Calculated properties

PBE run on Dy2O2Te (I4/mmm), +1.5% biaxial strain in the (001) plane finished: average volume per atom = 20.2 Å³ per atom; vs experiment: unstrained Dy2O2Te (I4/mmm): volume 19.09 Å³/atom (diffraction)
r²SCAN run on ZrNiCu (P-62m) finished: average volume per atom = 14.8 Å³ per atom